First-principles data

- La2CdO2 in I4/mmm: vdW-DF-cx mean density of states in a window of roughly ±0.2 eV centred on EF 0.580 states/eV per atom, shear modulus (VRH average) 28.96 GPa, Young's modulus (Voigt–Reuss–Hill average) 75.23 GPa, C11 112.7 GPa, C12 46.10 GPa, C13 43.49 GPa
- BaSeS in Cmcm, No. 63: rev-vdW-DF2 average volume per atom 30.0 Å³/atom
- Sr2CaInN3 in P4/mmm, No. 123: BEEF-vdW average volume per atom 19.9 Å³/atom
- BaBi5 in C2/m, No. 12: vdW-DF3-opt2 average volume per atom 34.2 Å³/atom
- CrSi2 (chromium disilicide) in Fddd, No. 70, under biaxial strain of +2% in the (001) plane: PBEsol lowest ω_opt(Γ) (< 0 if imaginary) 174.7 cm⁻¹
- TiAu2 in I4/mmm, No. 139, +2.4% uniaxial strain parallel to [100]: r2SCAN average volume per atom 16.9 Å³/atom; vs experimental value: unstrained TiAu2 (I4/mmm): volume = 16.74 Å³/atom (diffraction)
- HfPt6Si4 in P-6m2, No. 187: PBEsol C33 301.5 GPa, C44 51.19 GPa, Poisson's ratio (Voigt–Reuss–Hill average) 0.395, longitudinal sound speed in the polycrystalline material 4.398 km/s, polycrystalline transverse sound velocity 1.834 km/s, θD^el 250.1 K
- CdHgZn4S4Se2 in Cm, No. 8: GLLB-SC average electron effective mass 0.14 m₀
- B3AlAsSb3 in P3m1: r2SCAN lowest ω_opt(Γ) (< 0 if imaginary) 48.14 cm⁻¹
- HgGaBr4 in P-1, No. 2: optB88-vdW theoretical Eg (direct) 2.086 eV
- InOF (indium oxyfluoride) in P2_1/c, No. 14: r2SCAN average volume per atom 12.6 Å³/atom; vs experimental value: InOF (Fddd): volume = 12.48 Å³/atom (diffraction)
- wurtzite gallium nitride in P6_3mc, No. 186: PBEsol lowest ω_opt(Γ) (< 0 if imaginary) 137.9 cm⁻¹, orientation-averaged phonon thermal conductivity at 300 K 216.4 W m⁻¹ K⁻¹, in-plane (⊥ c) lattice thermal conductivity at 300 K 219.3 W m⁻¹ K⁻¹, c-axis lattice thermal conductivity at 300 K 210.5 W m⁻¹ K⁻¹, mean phonon thermal conductivity κph at 300 K, excluding phonon-isotope scattering 294.2 W m⁻¹ K⁻¹; vs experimental value: thermal conductivity = 230 W/(m K) (295 K), thermal conductivity = 2 W/(cm K) (single crystal, 1e+18 carriers per cm³, in the basal plane, 298 K, n-type, laser flash), thermal conductivity = 200 W/(m K) (along c)